First-principles data

PBEsol gives SiO2 in P21/c (remark: without LO-TO splitting) a highest-frequency Γ mode without LO–TO splitting of 1189 cm⁻¹. When SiO2 (rutile (stishovite), P42/mnm) is measured, the highest zone-centre phonon is 967 cm⁻¹ (Raman scattering).
GFN1-xTB (tight binding) gives orthorhombic Si4GeSn3 in Cmm2, no. 35 (+4.5% (001) biaxial strain) a total energy per atom referenced to zero strain of 45.58 meV atom⁻¹ and an avg. in-plane stress (+ = tension) of 3.491 GPa.
PBEsol gives tetragonal BeGeSb2 in I-42d, no. 122 a formation energy of 0.06 eV per atom.
SevenNet-l3i5 (machine-learned potential) predicts that orthorhombic Rb2PdF3Br in Amm2, no. 38 has an atomic volume of 24.4 A^3/atom.
PET-OMAD-S (machine-learned potential) predicts that NbTiVSi6 in Fmm2 (remark: without LO-TO splitting) has a highest-frequency Γ mode without LO–TO splitting of 350 cm⁻¹.
PBEsol gives tetragonal TaNb2Ga in P4/mmm, no. 123 a (ρλ)_avg over directions of 15.84 10⁻¹⁶ Ω m², a ρλ perpendicular to the c-axis of 17.80 10⁻¹⁶ Ω m², a ρλ product along [001] of 12.98 10⁻¹⁶ Ω m², a Poisson's ratio (Voigt–Reuss–Hill average) of 0.303, an aggregate compressional wave velocity VP of 5.262 km s⁻¹ and a polycrystalline shear wave velocity of 2.796 km s⁻¹.
LDA gives cubic SrLa2O4 in Fd-3m, no. 227 (remark: doubtful: it includes the strain energy of another functional's geometry) a formation energy of -3.49 eV per atom.
r²SCAN gives hexagonal Hf2GaC in P6_3/mmc, no. 194 (remark: without LO-TO splitting) a highest-frequency Γ mode without LO–TO splitting of 596 cm⁻¹.
r2SCAN+D3(BJ) predicts that rhombohedral Hf2TiSe6 in R-3, no. 148 (-3% (0001) biaxial strain) has an atomic volume of 23.0 A^3/atom.
HSE06 predicts that kesterite copper zinc germanium sulfide in I-4, no. 82 (+3% (110) biaxial strain) has a unit cell dimension c of 10.88 Å, a mass per unit volume of 4.147 g/cm^3, a mean distance to the closest neighbouring atom of 2.293 Å, a minimum distance from Zn to its nearest neighbors of 2.367 Å, a distance from Zn to its farthest first-shell neighbor of 2.386 Å and a (110) out-of-plane strain of -1.939 %. Measurements on unstrained Cu2ZnGeS4 (I-4) find a = 5.343, c = 10.511 Å (295 K, neutron powder Rietveld refinement). Measurements on unstrained Cu2ZnGeS4 (tetragonal) find a density of 4.3561 g/cm³ (from lattice parameters, X-ray).
rev-vdW-DF2 gives alpha-oxygen (O) (P = 6 GPa) (remark: without LO-TO splitting) a highest-frequency Γ mode without LO–TO splitting of 1569 cm⁻¹.
SevenNet-l3i5 (machine-learned potential) predicts that orthorhombic Ca2AgMg in Amm2, no. 38 (remark: without LO-TO splitting) has a highest-frequency Γ mode without LO–TO splitting of 197 cm⁻¹.
r²SCAN predicts that orthorhombic HfZr2Ag in Cmmm, no. 65 has an a of 4.505 Å, a lattice constant b of 4.507 Å, a unit cell dimension c of 8.433 Å, a mass per unit volume of 9.094 g/cm^3, a mean distance to the closest neighbouring atom of 3.061 Å and an avg. distance from Hf to its 12 NNs of 3.152 Å.
HISS gives MgRuSn in Pmmm (on the lattice of MgRuGa) a calculated bandgap of 0.00 eV.
GW (G0W0@PBE) predicts that tetragonal Ba2BeN2 in I4/mmm, no. 139 (+0.75% axial strain in the [100] direction) has a calculated Eg^dir of 1.668 eV.
OFR2 predicts that rhombohedral Ga4BP4Sb in R3m, no. 160 has a mean density of states in a window of roughly ±0.2 eV centred on EF of 0.098 states/eV per atom.
r²SCAN gives orthorhombic Ag2PdF3Br in Amm2, no. 38 (remark: without LO-TO splitting) a highest-frequency Γ mode without LO–TO splitting of 504 cm⁻¹.
HISS gives monoclinic YVOSe2 in C2/m, no. 12 (P = 5 GPa) a magnetization M of 0.40 μ_B/atom.
r2SCAN+rVV10 predicts that trigonal CrCdInF6 in P312, no. 149 has an atomic volume of 16.6 A^3/atom.
LDA predicts that tetragonal GaAl2BN4 in I-4, no. 82 has a formation energy of -1.24 eV per atom.
SevenNet-l3i5 (machine-learned potential) predicts that Sr5CaMg2Ag4 in I4/mmm (on the lattice of BaSr5Mg2Ag4) has a lowest optical phonon frequency at Γ (imaginary shown as negative) of 32.65 cm⁻¹.
MS2 gives C15 ZrCo2 (+1.6% axial strain in the [001] direction) an atomic volume of 13.3 A^3/atom. In the lab, unstrained ZrCo2 (Fd-3m) shows a volume of 13.89 Å³/atom (diffraction).
BEEF-vdW gives LuCoC in P42/mmc an atomic volume of 14.4 A^3/atom.
HSE06 gives HfZr3P2 in I4mm a calculated bandgap of 0.00 eV.